Q: What does PBE+D3(BJ) give for Cl replacing Se (Cl$_{\mathrm{Se}}$) (site 3 of 4) in trigonal ordered Hf$_{0.75}$Zr$_{0.25}$Se$_{2}$ in P$\bar{3}$m1 (1 of 24 replaced)?
A: The unit-cell edge length a is 3.707 Å, the lattice constant c is 24.31 Å, the average distance from the impurity site to the 3 nearest atoms is 2.689 Å and the per-atom volume change ΔV/V$_{0}$ is -0.537 %.

Task: estimate the DFT (LDA) result for rhombohedral BiBa$_{3}$NaO$_{6}$ in R$\bar{3}$c.
Answer: unit-cell edge length a 10.29 Å, lattice constant c 12.01 Å, calculated density 6.690 g/cm3, average nearest-neighbor distance 2.284 Å and mean nearest-neighbour (NN) distance of bismuth for a coordination number of 6 2.122 Å

Q: What does rev-vdW-DF2 give for I replacing Te (I$_{\mathrm{Te}}$) (next to 6 Ge) in trigonal Sc$_{2}$Ge$_{2}$Te$_{5}$ in P$\bar{3}$m1 (1 of 20 replaced)?
A: The unit-cell edge length a is 4.173 Å, the average distance from the impurity site to the 6 nearest atoms is 3.109 Å and the per-atom volume change ΔV/V$_{0}$ is 0.746 %.

Q: What does DFT (r2SCAN) give for Ir replacing Pt (Ir$_{\mathrm{Pt}}$) in tetragonal Ni$_{4}$Pd$_{2}$PtMn in P4mm (1 of 4 replaced)?
A: The unit-cell edge length a is 3.729 Å, the lattice constant c is 7.343 Å, the average distance from the impurity site to the 12 nearest atoms is 2.617 Å and the per-atom volume change ΔV/V$_{0}$ is -0.193 %.

Task: estimate the DFT (PBEsol) result for Ti replacing Sc (Ti$_{\mathrm{Sc}}$) in rhombohedral GaScO$_{3}$ in R3c (1 of 8 replaced).
Answer: unit-cell edge length a 5.164 Å, lattice constant c 13.75 Å, average distance from the impurity site to the 6 nearest atoms 2.053 Å and per-atom volume change ΔV/V$_{0}$ -0.271 %

Task: estimate the DFT (PBEsol) result for As replacing Ge (As$_{\mathrm{Ge}}$) in triclinic Si$_{6}$C$_{5}$Ge in P1 (1 of 4 replaced).
Answer: unit-cell edge length a 3.127 Å, lattice constant b 6.482 Å, lattice constant c 7.240 Å, average distance from the impurity site to the 4 nearest atoms 2.279 Å and per-atom volume change ΔV/V$_{0}$ -0.246 %

Q: What does DFT (PBE) give for Cl substituting for S in HgAl2S4 in P-42m (12.5% Cl)?
A: The unit-cell edge length a is 5.221 Å, the lattice constant c is 6.405 Å, the average distance from the impurity site to the 3 nearest atoms is 2.697 Å and the per-atom volume change ΔV/V$_{0}$ is 7.327 %.

Task: estimate the DFT (r2SCAN) result for N replacing C (N$_{\mathrm{C}}$) in Hf$_{2}$CSn MAX phase (1 of 8 replaced).
Answer: unit-cell edge length a 3.309 Å, lattice constant c 14.46 Å, average distance from the impurity site to the 6 nearest atoms 2.270 Å and per-atom volume change ΔV/V$_{0}$ -0.758 %

Task: estimate the DFT (r2SCAN) result for tetragonal CoFe$_{2}$Mn in P4mm.
Answer: unit-cell edge length a 2.827 Å, lattice constant c 6.054 Å, calculated density 7.740 g/cm3, average nearest-neighbor distance 2.463 Å and mean nearest-neighbour (NN) distance of cobalt for a coordination number of 8 2.459 Å

Task: estimate the DFT (r2SCAN) result for Ge replacing As (Ge$_{\mathrm{As}}$) in hexagonal PtAs in P6$_{3}$/mmc (dopant: Ge, 6.25%).
Answer: unit-cell edge length a 3.874 Å, lattice constant c 5.466 Å, average distance from the impurity site to the 6 nearest atoms 2.581 Å and per-atom volume change ΔV/V$_{0}$ -0.204 %

Q: What does DFT (PBE) give for Na4MgTe2Cl2 in I4/mmm?
A: The unit-cell edge length a is 5.891 Å, the lattice constant c is 13.70 Å, the calculated density is 3.091 g/cm3, the average nearest-neighbor distance is 2.796 Å and the shortest interatomic contact is 2.595 Å.

Q: What does DFT (PBEsol) give for WGeSi in C2/m?
A: The unit-cell edge length a is 8.638 Å, the lattice constant b is 3.258 Å and the lattice constant c is 6.520 Å.

As measured, FeI2 (P-3m1) has a = 4.04, c = 6.75 Å (CdI2 type) and a density of 5315 kg/m³ (hexagonal, 298 K).
Task: estimate the rev-vdW-DF2 result for CdI2-type FeI$_{2}$.
Answer: unit-cell edge length a 3.962 Å, lattice constant c 6.708 Å, calculated density 5.640 g/cm3, average nearest-neighbor distance 2.803 Å and avg. interlayer spacing 6.708 Å

Task: estimate the DFT (PBE) result for O replacing N (O$_{\mathrm{N}}$) (next to 4 Y) in orthorhombic Y$_{2}$CN$_{3}$Br in Cmmm (1 of 12 replaced).
Answer: unit-cell edge length a 9.212 Å, lattice constant b 13.23 Å, lattice constant c 3.755 Å, average distance from the impurity site to the 4 nearest atoms 2.256 Å and per-atom volume change ΔV/V$_{0}$ -0.016 %

Task: estimate the DFT (PBEsol) result for monoclinic ordered Hf$_{0.5}$Ti$_{0.5}$Se$_{2}$ in Pc.
Answer: unit-cell edge length a 6.176 Å, lattice constant b 6.454 Å, lattice constant c 6.473 Å, calculated density 7.051 g/cm3, average nearest-neighbor distance 2.564 Å and conventional unit cell angle β 98.21 °

As measured, unstrained GaSe (3-layer polytype, R3m) has a = 3.755, c = 23.92 Å.
Task: estimate the PBE+D3(BJ) result for γ-GaSe (-1% biaxial strain in the (0001) plane).
Answer: unit-cell edge length a 3.742 Å and lattice constant c 23.99 Å

Task: estimate the DFT (PBEsol) result for wurtzite AlAs.
Answer: unit-cell edge length a 4.009 Å and lattice constant c 6.588 Å

Task: estimate the DFT (PBEsol) result for N substituting for C (4-fold site) in rhombohedral Al4C3 in R-3m (under -1.5% of biaxial strain in the (0001) plane, 1 in 12).
Answer: unit-cell edge length a 3.289 Å, lattice constant c 25.03 Å, average distance from the impurity site to the 4 nearest atoms 1.912 Å and per-atom volume change ΔV/V$_{0}$ -0.279 %

Q: What does DFT (PBE) give for TiNbO4 in I-4m2?
A: The unit-cell edge length a is 3.922 Å, the lattice constant c is 9.777 Å, the calculated density is 4.522 g/cm3, the average nearest-neighbor distance is 2.004 Å and the shortest interatomic contact is 2.002 Å.

Task: estimate the DFT (PBE) result for triclinic ordered Ge$_{0.625}$Si$_{0.375}$ in P1.
Answer: unit-cell edge length a 3.992 Å, lattice constant b 6.897 Å and lattice constant c 13.67 Å

Experimentally, CdS (F-43m) has a = 5.82 Å (zincblende, synthetic) and a density of 4.82 g/cm³ (cubic).
Task: estimate the DFT (PBEsol) result for cubic CdS in F$\bar{4}$3m.
Answer: unit-cell edge length a 5.832 Å, calculated density 4.837 g/cm3, average nearest-neighbor distance 2.526 Å and mean nearest-neighbour (NN) distance of sulfur for a coordination number of 4 2.526 Å

Q: What does DFT (r2SCAN) give for F replacing O (F$_{\mathrm{O}}$) in a sheet of Tl$_{2}$O (1 of 12 replaced)?
A: The unit-cell edge length a is 3.515 Å, the thickness between the outermost atoms is 3.173 Å, the average distance from the impurity site to the 6 nearest atoms is 2.665 Å and the per-atom area change ΔA/A$_{0}$ is -0.828 %.

Task: estimate the DFT (r2SCAN) result for YScInN3 in P3m1.
Answer: unit-cell edge length a 3.340 Å and lattice constant c 8.019 Å

Q: What does DFT (LDA) give for Ga replacing Si (Ga$_{\mathrm{Si}}$) (site 2 of 2) in trigonal NbSiC$_{2}$ in P3m1 (dopant: Ga, 25%)?
A: The unit-cell edge length a is 3.211 Å.